* RbMgCrBr6, slab model of the (11-20) surface, thickness ≈ 10 Å, I substituted for the outermost Br: sX-LDA largest spin moment on one atom 3.400 μB
* CaGa4O7 [C2/c], molybdenum at the gallium position (site 2 of 2), substitution level 1/16: BEEF-vdW (remark: doubtful: differences from other cells or methods may come from unequal k-meshes, smearings or other settings) largest spin moment on one atom 0.923 μB
* Fe2Pd5 [C2/c], (001) facet, 3.5 Å thin film: GGA-PBEsol (remark: doubtful: the result may have an error that comes from the set-up or the analysis) largest spin moment on one atom 3.257 μB
* UGeO4 [I41/a]: r²SCAN largest spin moment on one atom 1.983 μB
* TaMoSe2Te2 [P3m1]: HISS (remark: doubtful) largest spin moment on one atom 0.620 μB
* InMnGaF6 [P312], (11-20) facet, 5.4 Å thin film: GGA-PBEsol largest spin moment on one atom 4.195 μB
* HfV2MoO6 [R3]: r²SCAN-L largest spin moment on one atom 1.890 μB
* HfMoO4 [Cmmm], (100) facet, 6.7 Å thin film: HSE largest spin moment on one atom 1.157 μB
* Sr2CuWO6 [I4/m], (100) surface, 5.4 Å film: r²SCAN largest spin moment on one atom 0.573 μB
* Hf2VSnS8 [P2/m], isolated sheet, 2 layers thick: HSE06+D3(BJ) largest spin moment on one atom 1.078 μB
* MgV2O6 [C2/m], neutral native magnesium interstitial, 27-atom supercell: r²SCAN (remark: doubtful: the result may have an error that comes from the set-up or the analysis) largest spin moment on one atom 0.711 μB
* Cs2MoOCl5 [I4mm], (100) facet, 10.7 Å thin film: DFT-LDA largest spin moment on one atom 0.790 μB
* NiMn2Te4 [I41/amd]: HSE (remark: doubtful) largest spin moment on one atom 3.911 μB
* WMo2VSe8 [P3m1]: HSE03 largest spin moment on one atom 1.237 μB
* RaRhF6 [R-3m], (11-20) facet, 11.4 Å thin film: HSE largest spin moment on one atom 0.689 μB
* VTeI [P21/m], isolated sheet, 2 layers thick: HSE06+D3 largest spin moment on one atom 2.237 μB
* Mg3ZnV2O8 [R-3m]: r²SCAN largest spin moment on one atom 1.031 μB, energy of mixing from Mg2VO4 and Zn2VO4 in the Fd-3m structure -3.860 meV/atom
* CoAg2Cu [P3m1], cadmium at the copper position (next to 3 Ag, 3 Co and 6 Cu), doped with 8.33% cadmium: r²SCAN largest spin moment on one atom 2.077 μB
* double perovskite Ca2ScOsO6: r²SCAN+D3(BJ)-ATM (remark: not the ground state) largest spin moment on one atom 1.602 μB
* Sc2MnS4 [I41/amd]: r²SCAN (remark: not the ground state) largest spin moment on one atom 4.366 μB [experiment: Sc2MnS4 (cubic spinel, Fd-3m): ordered moment = 5.27 μB (single crystal, for Mn, 1.38 K, single-crystal neutron diffraction refinement)]
* BaGdO2 [C2/m]: HSE largest spin moment on one atom 6.869 μB
* FeB4 [P63/mmc]: GGA-PBEsol (remark: doubtful) largest spin moment on one atom 0.443 μB
* CoP2O7 [C2]: HSE largest spin moment on one atom 3.374 μB
* half-Heusler ErPtSb: PBEsol+U largest spin moment on one atom 2.995 μB
* Ba3HfTiMnO9 [P3m1]: rMS-RPBEl largest spin moment on one atom 2.748 μB
* KFeCr2O8 [C2/m], neutral Cr vacancy, 36-atom cell: r²SCAN (remark: not the ground state) largest spin moment on one atom 3.976 μB
* TiV2MoO10 [P4], neutral oxygen vacancy defect (next to 1 Mo), 28-atom supercell: r²SCAN (remark: doubtful: differences from other cells or methods may come from unequal k-meshes, smearings or other settings) largest spin moment on one atom 0.920 μB
* FeVO4 [I-4m2]: DFT-LDA largest spin moment on one atom 3.827 μB [experiment: FeVO4 (P-1): ordered moment = 4.51 μB (for Fe, the largest of three sites, along the ellipse's major axis, at 2 K, by neutron diffraction)]
* Rb2TlFeO4 [I-4]: PBEsol0 (remark: not the ground state) largest spin moment on one atom 4.065 μB
* Na6CoSe4 [P63mc]: r²SCAN+rVV10 largest spin moment on one atom 2.410 μB
* Sr3CaS4 [Cmmm], nitrogen at the sulfur position (next to 1 Ca and 5 Sr), substitution level 1/16: GGA-PBEsol (remark: doubtful: two programs disagree under PBEsol) largest spin moment on one atom 0.818 μB
* Ge2VF8 [C2/m]: rVV10 largest spin moment on one atom 0.804 μB